With DFT-LDA, we obtain for Al3As2Sb in P3m1 a CBM effective mass of 0.08 m0.
Calculations on cubic TiSrO$_{3}$ in Pm$\bar{3}$m with DFT (PBEsol) yield a CBM effective mass of 0.54 m0. In experiments on TiSrO3 (Pm-3m), the electron mass is 1.5 mₑ (a cyclotron mass, at a low temperature, by quantum oscillations, on electron-doped single crystals).
With DFT (PBEsol), we obtain for TiHfBa$_{2}$O$_{6}$ in Fm$\bar{3}$m a CBM effective mass of 0.61 m0.
With r2SCAN meta-GGA, we obtain for BiAlPb$_{2}$O$_{6}$ in Fm$\bar{3}$m (12 GPa) a CBM effective mass of 0.29 m0.
With DFT (PBEsol), we obtain for AlGa$_{5}$N$_{6}$ in P3m1 a CBM effective mass of 0.19 m0.
With rSCAN, we obtain for Pb2ZrSnO6 in P4mm a CBM effective mass of 0.35 m0.
With TPSS, we obtain for La2LuAlO6 in C2/m (-1.6% uniaxial strain along [001]) a CBM effective mass of 0.93 m0.
With DFT-LDA, we obtain for TiZrPb$_{2}$O$_{6}$ in Pmm2 ((010) in-plane biaxial strain of +2.4%, no out-of-plane cell relaxation) (remark: doubtful) a CBM effective mass of 0.48 m0.
With WC, we obtain for LaSbIn$_{2}$O$_{6}$ in P$\bar{3}$m1 a CBM effective mass of 0.65 m0.
With TASK, we obtain for MoSTe in R3m (4 GPa) a CBM effective mass of 0.50 m0.
Calculations on AlPO4 in I-4 with GLLB-SC yield a CBM effective mass of 0.61 m0.
Calculations on hexagonal Y$_{2}$O$_{3}$ in P$\bar{3}$m1 with DFT (PBE) yield a CBM effective mass of 0.80 m0.
Calculations on wurtzite InP in P63mc with WC yield a CBM effective mass of 0.04 m0. Experimentally, InP (P63mc) has an electron mass of 0.078 m_e (nanostructure, along c, magneto-photoluminescence up to 29 T).
Calculations on HfAl$_{2}$BaO$_{6}$ in R32 with DFT (PBEsol) yield a CBM effective mass of 0.54 m0.
With DFT-LDA, we obtain for CsCl-type TlBr (using the TlI cell parameters) a CBM effective mass of 0.20 m0. In experiments on unstrained TlBr (Pm-3m), the electron mass is 0.52 m_e (polaron mass, cyclotron resonance).
Calculations on GaBP$_{2}$ in P3m1 (-1.6% equibiaxial strain in (0001)) with PBE+D3(BJ) (remark: doubtful: the gap is so narrow that the bands may be inverted) yield a CBM effective mass of 0.31 m0.
With WC, we obtain for GaScY$_{2}$N$_{4}$ in R$\bar{3}$m a CBM effective mass of 0.32 m0.
With PW91, we obtain for PtRb$_{2}$C$_{2}$ in P$\bar{3}$m1 (using the K$_{2}$PtC$_{2}$ cell parameters) a CBM effective mass of 0.31 m0.
With PBE+D3(BJ), we obtain for Mg$_{2}$SiO$_{4}$ in P$\bar{3}$m1 (uniaxial strain ∥ [0001]: -1%) a CBM effective mass of 0.40 m0.
Calculations on ZrHfPb$_{2}$O$_{6}$ in I4/m with DFT (PBE) yield a CBM effective mass of 0.31 m0.
With GFN1-xTB (tight binding), we obtain for PbSi7C8 in P3m1 a CBM effective mass of 0.60 m0.
Calculations on BiZrBaNaO$_{6}$ in P4/nmm (-1.5% [110] uniaxial strain, lateral dimensions fixed) with DFT (PBE) yield a CBM effective mass of 0.38 m0.
Calculations on Ge$_{4}$SSe$_{2}$Te in Pm (applied [100]–[010] shear of +3.38%) with rev-vdW-DF2 (remark: doubtful) yield a CBM effective mass of 0.22 m0.
With r2SCAN meta-GGA, we obtain for a sheet of Ga$_{6}$TeSe$_{2}$S$_{3}$ (-0.8% uniaxial strain along the shortest lattice vector) a CBM effective mass of 0.20 m0.